{"compound": "Ga2Te5", "space_group": "C2/m", "method": "r²SCAN+rVV10", "bulk modulus [GPa]": 21}
{"compound": "Au4Be3", "space_group": "P4/mmm", "method": "DFT-r2SCAN", "bulk modulus [GPa]": 142}
{"compound": "NiRh2O4", "space_group": "Imma", "method": "r²SCAN+U", "bulk modulus [GPa]": 192}
{"compound": "HfSnSe3", "space_group": "Pnma", "method": "r²SCAN+rVV10", "bulk modulus [GPa]": 29}
{"compound": "K3AgO", "space_group": "Pm-3m", "method": "DFT-r2SCAN", "bulk modulus [GPa]": 19}
{"compound": "alpha-GeSe", "space_group": "Pnma", "method": "r²SCAN+rVV10", "bulk modulus [GPa]": 29, "experiment": "bulk modulus = 37.9 GPa"}
{"compound": "(NO)(BF4)", "space_group": "Pnma", "method": "r²SCAN+rVV10", "bulk modulus [GPa]": 25}
{"compound": "Os2B", "space_group": "P6_3/mmc", "method": "DFT-r2SCAN", "bulk modulus [GPa]": 387}
{"compound": "PbSn3O8", "space_group": "C222", "method": "r²SCAN+rVV10", "bulk modulus [GPa]": 155}
{"compound": "ScZr4N5", "space_group": "I4/m", "method": "DFT-r2SCAN", "bulk modulus [GPa]": 255}
{"compound": "Ni3Ga2SbO8", "space_group": "R-3m", "method": "DFT-r2SCAN", "bulk modulus [GPa]": 188}
{"compound": "Ag3Cd3Ga11Te20", "space_group": "R3", "method": "r²SCAN+rVV10", "bulk modulus [GPa]": 24}
{"compound": "KBa3VSb4", "space_group": "P-43n", "method": "DFT-r2SCAN", "bulk modulus [GPa]": 29}
{"compound": "InGe3Te", "space_group": "R-3m", "method": "r²SCAN+rVV10", "bulk modulus [GPa]": 38}
{"compound": "ordered Hg0.75Zn0.25S", "space_group": "I-42m", "method": "DFT-r2SCAN", "bulk modulus [GPa]": 63}
{"compound": "Hf(CN2)2", "space_group": "Fddd", "method": "DFT-PBEsol", "bulk modulus [GPa]": 162}